First-principles data

We ran PET-OMAD-S+D3(BJ) (machine-learned potential) on HfZrTiS6 [Cm] (+2.4% [010] uniaxial strain) and found that its average volume per atom is 19 A^3/atom.
We ran DFT (r2SCAN) on In3PAsSb [C222_1] and found that its density ρ is 5.357 g/cm3, its mean distance to the closest neighbouring atom is 2.627 Å, its unit cell dimension a is 6.199 Å, its unit cell dimension b is 18.48 Å, its cell parameter along the c axis is 6.191 Å and its mean In-site bond distance (CN = 4) is 2.682 Å.
We ran PBEsol on HSE06 bands with spin–orbit coupling on KIrS2 [P6_3/mmc] and found that its μn (directional avg., T = 300 K) is 119.0 cm²/(V s), its 300 K electron mobility parallel to the basal plane is 148.6 cm²/(V s), its electron mobility parallel to c at room temperature is 59.86 cm²/(V s), its μp at room temperature (isotropic average) is 19.38 cm²/(V s), its in-plane (ab) hole mobility at room temperature is 24.56 cm²/(V s) and its μh,c (300 K) is 9.011 cm²/(V s).
We ran rVV10 on ZrTiSe4 [P2/m] (-1.5% biaxial strain in the (100) plane) and found that its largest Zr–ligand distance in the first coordination shell is 2.693 Å and its strain along the (100) plane normal is 1.123 %.
We ran DFT-PBEsol on CsKIn2O2 [Cm] and found that its polycrystalline transverse sound velocity is 1.675 km/s and its Debye characteristic temperature from elastic data is 189.8 K.
We ran hybrid DFT (HSE06) on Hf2NbGa [P4/mmm] and found that its average volume per atom is 19 A^3/atom.
When LiAg3HfSe4 [P-43m] is calculated with LDA+U, the bulk modulus K is 40 GPa.
When Hf3S3Se2Te [P3m1] (under biaxial strain of +1.5% in the (0001) plane) is calculated with r2SCAN+D3(BJ)-ATM, the average volume per atom is 25 A^3/atom.
We ran r2SCAN-L on Ba3Y2S6 [I4/mmm] and found that its electron effective mass is 1.04 m₀.
When Al4PAs3 [Pmm2] (-1.5% [001] uniaxial strain) is calculated with evGW@r2SCAN, the theoretical Eg (direct) is 2.156 eV.
When silicon carbide [P3m1] is calculated with PET-OMAD-S (machine-learned potential), the average volume per atom is 10 A^3/atom. In experiments on SiC (R3m), the volume is 10.35 Å³/atom (diffraction).
When Cu3PTe4 [P-43m] is calculated with DFT (r2SCAN), the formation energy per atom is 0.0 eV per atom.
We ran DFT (r2SCAN) on KRb3Pd2H4 [Amm2] and found that its density ρ is 3.705 g/cm3, its mean distance to the closest neighbouring atom is 2.185 Å, its unit cell dimension a is 6.021 Å, its unit cell dimension b is 6.024 Å, its cell parameter along the c axis is 12.66 Å and its average bond length from Rb to its 5 closest atoms is 2.994 Å.
We ran mBEEF on CaAl2C2 [P-3m1] (under biaxial strain of -1.2% in the (0001) plane) and found that its average volume per atom is 13 A^3/atom.
We ran DFT (r2SCAN) on germanium dioxide [I4_1/amd] and found that its directionally averaged lattice thermal conductivity κL at room temperature is 36.72 W/mK, its basal-plane (⊥ c) lattice thermal conductivity at room temperature is 37.62 W/mK, its lattice thermal conductivity parallel to c (300 K) is 34.92 W/mK and its average κL at room temperature (isotopically pure) is 37.95 W/mK. In the lab, GeO2 (P42/mnm) shows a thermal conductivity of 52.9 W/(m K) (film, 1100 nm, along c, 300 K, time-domain thermoreflectance).
We ran N12 on calcium disulfide [Immm] and found that its hole effective mass (harmonic mean over directions) is 0.514 m₀, its arithmetic mean of the Voigt and Reuss shear moduli is 15.98 GPa, its isotropic Young's modulus in the Voigt–Reuss–Hill (VRH) scheme is 43.22 GPa, its Poisson's ratio from the Hill-averaged bulk and shear moduli is 0.352 and its polycrystalline longitudinal sound velocity is 5.238 km/s.
We ran MS-PBEl on SrCaPd2Si2 [P4mm] and found that its N(E) within ~0.2 eV of EF is 0.585 states/eV per atom.
When WMo2O8 [P-3m1] is calculated with rVV10, the formation energy per atom is -2.1 eV per atom.
When PdNiGe [P4/nmm] (under biaxial strain of +0.75% in the (110) plane) is calculated with MGGAC, the N(E) within ~0.2 eV of EF is 0.168 states/eV per atom.
We ran hybrid DFT (HSE06) on MgBe2ZnSe3S [Cm] (remark: doubtful: it includes the strain energy of another functional's geometry) and found that its mixing enthalpy with respect to P-42m MgBe2ZnSe4 and P-42m MgBe2ZnS4 is 7.795 meV atom⁻¹.
When NbOClBr2 [C2] (-1.6% [100] uniaxial strain) is calculated with DFT (LDA), the theoretical energy band gap is 1.9 eV.
We ran DFT-PBEsol on TaWCoRu5 [Immm] and found that its average volume per atom is 14 A^3/atom.
When Cu4MnSe4 [I-42m] (under an applied pressure of 4 GPa) is calculated with DFT-PBEsol (remark: without LO-TO splitting), the highest phonon wavenumber at q = 0 (without LO–TO splitting) is 277 cm^-1.
We ran r2SCAN+D3(BJ) on hafnium triselenide [P2_1/m] ([100]–[010] shear strain: +0.75%) and found that its energy relative to the unstrained structure is 0.128 meV atom⁻¹ and its shear stress is 0.232 GPa.